Calculated properties

Formula & Space group & Case & expt. & Method & V/N [Å³/atom] \\
\hline
HgZn3Se4 & P3m1 & - & - & PBE+D3 & 24 \\
tetragonal ordered Ga$_{0.6}$Al$_{0.4}$As$_{0.6}$Sb$_{0.4}$ & I$\bar{4}$m2 & - & - & PBE & 26 \\
monoclinic GeSi$_2$N$_4$ & Pm & -1.6% uniaxial deformation along [001] & - & PBEsol & 11 \\
tetragonal BaPbTi$_2$O$_6$ & P4/mmm & - & - & PBEsol & 12 \\
tetragonal SiO$_2$ & I4$_1$/amd & - & SiO2 (P3221): volume = 13.03 Å³/atom (diffraction) & r²SCAN & 9 \\
AlB2-type ZrB$_2$ & - & under biaxial strain of -2.4% in the (0001) plane & unstrained ZrB2 (P6/mmm): volume = 10.18 Å³/atom (diffraction) & PBE & 10 \\
NaZnF3 & Pnma & - & volume = 11.72 Å³/atom (293 K, diffraction) & CHGNet 0.3.0 (machine-learned potential) & 12 \\
orthorhombic Cd$_3$SeTe$_2$ & Imm2 & - & - & r²SCAN+rVV10 & 33 \\
hexagonal TiMoGe & P$\bar{6}$2m & - & - & PBEsol & 15 \\
double perovskite Ba$_2$ScNbO$_6$ & Fm$\bar{3}$m & - & - & LDA & 14 \\
monoclinic Ni$_3$Al$_4$ & C2/m & - & - & EAM (force field) & 14 \\
orthorhombic InAlO$_3$ & Imma & under biaxial strain of +1% in the (010) plane & - & PBE & 10 \\